Crystal; Symmetry; measured; Functional; Average volume per atom [Å³ per atom]
PtSb2Se5; No. 166; -; HSEsol; 24.7
Sc2TiNbCN3; No. 186; -; PBEsol; 10.6
SrCoTi2O6; No. 31; -; r2SCAN+U; 11.0
Pb5As4; No. 164; -; optB86b-vdW; 27.6
BaCoN; No. 62; -; r2SCAN; 19.9
Sr2LaO3; No. 71; -; r2SCAN; 17.1
SnSbP; No. 55; -; r2SCAN+rVV10; 27.8
FeGeO3 (iron metagermanate); No. 2; FeGeO3 (C2/c): volume = 11.41 Å³/atom (diffraction); r2SCAN+U; 11.5
V2SiSe4; No. 62; -; r2SCAN; 21.7
LiCu2Mn6Te9; No. 156; -; r2SCAN; 24.6
chalcopyrite-type BeSiP2; -; -; r2SCAN+rVV10; 16.6
ZrSnO4; No. 31; -; r2SCAN; 12.5